Computed values

HSE06@PBE gives SnGe$_{2}$N$_{4}$ in Imma, #74 ((001) biaxial strain, ε = +1%) a theoretical minimum direct energy gap of 1.687 eV.
Measurements on ZnTe (P63mc) find a band gap of 2.3 eV (nanostructure, micro-photoluminescence of single nanowires at room temperature). HSE06@PBE gives wurtzite ZnTe in P63mc a theoretical minimum direct energy gap of 2.115 eV.
GGA-PBE gives Sn2GeSi in P3m1 (+2% uniaxial strain along [0001]) a density of electronic states g(E) within roughly 0.2 eV on either side of the Fermi level of 0.265 states/eV per atom and an axial stress under uniaxial loading (tensile positive) of 1.589 GPa.
PBE+U predicts that RbInNi2F10 in #51 has a total magnetic moment per atom of 0.0 μB per atom.
Measurements on SnO2 (P42/mnm) find a band gap of 3.6 eV (n-type). GGA-PBEsol predicts that rutile tin dioxide (remark: doubtful: two programs disagree under PBEsol) has a theoretical minimum direct energy gap of 0.876 eV.
GGA-PBEsol gives Fe2RuNi in #166 (remark: doubtful) a spin polarization near the Fermi level of -20.74 %.
GGA-PBEsol gives Ga3AlN4 in Cm a shortest center-to-vertex distance in the Ga coordination polyhedron of 1.935 Å and a maximum first-shell Ga–neighbour separation r$_{max}$ of 1.960 Å.
r²SCAN predicts that NbCrF$_{6}$ in I4/mmm, #139 ((001) biaxial strain, ε = +3%) has a lattice strain perpendicular to the (001) planes of -1.207 %.
PET-OMat-S (machine-learned potential) gives ordered Ta$_{0.5}$Nb$_{0.5}$C in P$\bar{6}$m2, #187 a minimum optical phonon frequency ω$_{min}$ at the Γ point (imaginary modes negative) of 86.45 1/cm.
GGA-PBEsol predicts that TiBiAl2O6 in P4/mmm has a volume of 10 Å^3/atom.
GGA-PBEsol gives Si$_{5}$C$_{3}$ in P$\bar{4}$3m, #215 a volume of 12 Å^3/atom.
GGA-PBE gives Mn2NF in R-3m (on the lattice of Fe2NF) a total magnetic moment per atom of 1.2 μB per atom.
GFN1-xTB (tight binding) gives Ge$_{7}$C in P3m1, #156 ((0001) biaxial strain, ε = +1.6%) a density of electronic states g(E) within roughly 0.2 eV on either side of the Fermi level of 0.177 states/eV per atom, an E$_{strain}$ of 5.946 meV atom⁻¹ and a mean in-plane normal stress in the tension-positive convention of 2.604 GPa.
TPSS gives Nb$_{2}$BAs in P6$_{3}$/mmc, #194 a density of electronic states g(E) within roughly 0.2 eV on either side of the Fermi level of 0.305 states/eV per atom.
GGA-PBEsol predicts that a 2D form of aluminum monoselenide (AlSe) (+0.75% uniaxial strain along the shortest lattice vector) has an E$_{vac}$ − E$_{CBM}$ of 3.6 eV.
GGA-PBEsol gives HfGe$_{2}$TiO$_{8}$ in C2/m, #12 a volume of 10 Å^3/atom.